Q: What does GFN1-xTB (tight binding) give for Ga3AlAs3P (Amm2)?
A: The volume is 23.0 Å³ per atom.

Task: estimate the GGA-PBEsol result for ordered GeS0.5Te0.5 (R3m) (under biaxial strain of +1% in the (10-10) plane).
Answer: lattice constant c 19.90 Å, density 5.574 g/cm³, mean distance to the nearest neighbour 2.673 Å, shortest distance from Ge to its first shell of neighbours 2.558 Å, longest distance from Ge to its first shell of neighbours 2.907 Å and strain normal to the (10-10) plane -0.640 %

Q: What does r²SCAN+D3(BJ) give for ZrBr4 (P2/c) (under biaxial strain of -1.5% in the (001) plane)?
A: The energy relative to the unstrained cell is 1.322 meV/atom and the mean in-plane stress, positive in tension is -0.395 GPa.

Task: estimate the DFT-LDA result for hexagonal WO3 (P6/mmm).
Answer: bulk modulus 193 GPa
In experiments on WO3 (P21/c), the bulk modulus is 27 GPa.

Task: estimate the RPBE result for Ga7YP8 (P3m1).
Answer: hole mass (harmonic mean over directions) 0.274 m_e

Q: What does optB88-vdW give for ordered Sn2.5Ge0.5C2 (P3m1)?
A: The theoretical band gap is 0.00 eV.

Task: estimate the Tersoff (force field) result for ordered Si0.5Ge0.5 (P3m1) (uniaxially strained by +2% along [0001]).
Answer: energy relative to the unstrained cell 4.169 meV/atom and uniaxial stress, positive in tension 3.132 GPa

Q: What does GGA-PBEsol give for InAlO3 (C2/m)?
A: The volume is 10.9 Å³ per atom.

Q: What does GGA-PBE give for PbRu2SnO6 (P4/mmm)?
A: The energy of formation is -0.86 eV per atom.

Q: What does PBE+U give for MnNiVO4 (Cmcm)?
A: The largest spin moment on one atom is 4.590 μB.

Task: estimate the PBE+D3(BJ) result for ZnGeO3 (R3m).
Answer: energy of formation -1.31 eV per atom

Task: estimate the GGA-PBE result for TiSiO4 (Cmmm) (under biaxial strain of -0.5% in the (001) plane).
Answer: volume 9.3 Å³ per atom

Task: estimate the GFN1-xTB (tight binding) result for fluorite-type CoSi2 (Fm-3m) (-0.5% uniaxial strain along [111]).
Answer: volume 13.7 Å³ per atom
In the lab, unstrained CoSi2 (Fm-3m) shows a volume of 12.87 Å³/atom (diffraction).

Task: estimate the GGA-PBE result for NiAs-type MnSb (non-spin-polarized).
Answer: density of states within about 0.4 eV of the Fermi level 1.111 states/eV per atom

Q: What does GGA-PBEsol give for Li4AlTaO6 (Amm2)?
A: The hole mass (harmonic mean over directions) is 1.971 m_e.

Task: estimate the GGA-PBEsol result for Ge2ZrTiO6 (I4mm).
Answer: lattice constant a 5.384 Å, lattice constant c 9.107 Å, density 4.785 g/cm³ and mean distance to the nearest neighbour 1.945 Å

Task: estimate the PBE+D3 result for a 2D form of Bi2S3 (uniaxially strained by +3% along a shortest lattice vector).
Answer: ionization potential 6.46 eV

Q: What does GGA-PBE give for IrPdSi2 (Pmn2_1)?
A: The energy of formation is -0.64 eV per atom.

Q: What does DFT-LDA give for Ga3AlN4 (P3m1) (+1% biaxial strain in the (0001) plane)?
A: The hole mass (harmonic mean over directions) is 0.514 m_e, the energy relative to the unstrained cell is 2.964 meV/atom and the mean in-plane stress, positive in tension is 4.454 GPa.

Task: estimate the rev-vdW-DF2 result for SnGeBi2Te5 (R3m) (under biaxial strain of +1.2% in the (0001) plane).
Answer: volume 33.5 Å³ per atom

Task: estimate the GGA-PBE result for MgInGe (F-43m) (remark: without LO-TO splitting).
Answer: top optical phonon 180 cm⁻¹

Task: estimate the GGA-PBEsol result for Na3BN2 (P21/c) (+1.6% biaxial strain in the (100) plane, other dimensions held).
Answer: hole mass (harmonic mean over directions) 3.493 m_e, energy relative to the unstrained cell 2.086 meV/atom and mean in-plane stress, positive in tension 1.593 GPa

Task: estimate the GGA-PBEsol result for Mn6SiSnC2 (P4/mmm) (under biaxial strain of +1.2% in the (001) plane).
Answer: net moment 0.57 μB per atom

Task: estimate the PW91 result for LuPrSn6 (P4/mmm).
Answer: density of states within about 0.2 eV of the Fermi level 1.897 states/eV per atom, spin polarisation near the Fermi level 72.29 % and largest spin moment on one atom 2.167 μB